Simulation summary

WMoCGe (space group P3m1, no. 156) / LDA / average volume per atom: 12 Å³/atom
zinc-blende CdS (space group F-43m), -1.2% biaxial strain in the (001) plane / PBEsol / directionally averaged hole effective mass (harmonic mean): 0.272 mₑ / strain energy per atom: 1.276 meV per atom / average in-plane normal stress (+ tensile, − compressive): -0.595 GPa [measured: unstrained CdS (wurtzite, P63mc): hole mass = 0.8 m_e]
TiAl (space group I41/amd) / PBEsol / ab-plane electron-phonon resistivity at 300 K: 31.47 micro-ohm cm / e-ph resistivity at 300 K (I ∥ c): 22.54 micro-ohm cm / electron-phonon interaction constant lambda: 0.190 / electron MFP at 300 K: 8.496 nm [measured: TiAl (P4/mmm): resistivity = 31 μΩ cm (295 K); TiAl (phase not stated): resistivity = 48.5 μΩ cm (fused sample)]
CaAl2Si2-type BaCd2As2 (space group P-3m1, no. 164) / HSE06@PBE / calculated direct gap Eg,dir: 0.932 eV [measured: band gap = 0.73 eV (powder, photoluminescence)]
4H-silver, -4.5% biaxial strain in the (0001) plane / LDA (remark: doubtful) / strain energy per atom: 67.15 meV per atom
calcite-type zinc carbonate / PBEsol / lowest ω_opt(Γ) (< 0 if imaginary): 150.5 cm-1 / mean κ_lat (T = 300 K): 5.192 W/(m K) / in-plane (⊥ c) lattice thermal conductivity at 300 K: 5.133 W/(m K) / κL,c(300 K): 5.309 W/(m K) / average lattice thermal conductivity of the isotopically pure crystal at 300 K: 5.266 W/(m K) [measured: thermal conductivity = 3.47 W/(m K) (polycrystal, 308 K, Birch-type apparatus on machined disks), thermal conductivity = 3.43 W/(m K) (polycrystal, 97% dense, 308 K, steady state)]
ordered Sc0.5In0.5N (space group R3m, no. 160) / HSE06 / calculated direct gap Eg,dir: 2.365 eV
zinc-blende cadmium selenide (space group F-43m, no. 216) / PBEsol / density ρ: 5.626 g/cm³ / ⟨dNN⟩: 2.637 angstrom / a: 6.091 angstrom / d_min(Cd–any atom): 2.637 angstrom [measured: density = 5.74 g/cm³ (zincblende, 300 K), a = 6.05 Å (β (cubic))]
Cd2BeSeTe2 (space group I-4m2) / PBEsol (remark: doubtful) / static dielectric constant κ: 11
LaGa2 (space group P6/mmm) / PBEsol / average volume per atom: 23 Å³/atom [measured: volume = 23.71 Å³/atom (diffraction)]
antifluorite rubidium telluride (space group Fm-3m, no. 225) / GW (G0W0@PBE) / calculated direct gap Eg,dir: 3.631 eV
zinc-blende cadmium telluride / PBEsol (remark: doubtful) / mean κ_lat (T = 300 K): 6.092 W/(m K) / average lattice thermal conductivity of the isotopically pure crystal at 300 K: 6.241 W/(m K) [measured: thermal conductivity = 0.06 W/(cm K) (300 K)]
calcium fluoride (CaF2) (space group Fm-3m, no. 225), +1.5% uniaxial strain along [001] / HSE06@PBE / calculated bandgap: 9.4 eV [measured: unstrained CaF2 (Fm-3m): band gap = 12.0 eV (298 K)]
molybdenum phosphide (MoP) (space group P-6m2, no. 187), at 4 GPa / PBEsol / a: 3.185 angstrom / c-axis lattice parameter: 3.163 angstrom / density ρ: 7.584 g/cm³ / ⟨dNN⟩: 2.425 angstrom / smallest first-neighbour distance of molybdenum: 2.425 angstrom / maximum first-shell Mo–neighbour separation r_max: 2.425 angstrom [measured: MoP (WC type, P-6m2) at ambient pressure: a = 3.23, c = 3.2 Å; MoP (hexagonal, P-6m2) at ambient pressure: density = 7.34 g/cm³ (298 K)]
YRh3Ga (space group Pm-3m, no. 221) / PBEsol / polycrystalline Poisson's ratio ν (Hill average): 0.390
CaZn2Sb2 (space group P-3m1, no. 164) / r²SCAN / a: 4.441 angstrom / c-axis lattice parameter: 7.463 angstrom / density ρ: 5.398 g/cm³ / ⟨dNN⟩: 2.794 angstrom [measured: a = 4.434, c = 7.449 Å (trigonal CaAl2Si2 type, 173 K, single crystal x-ray diffraction)]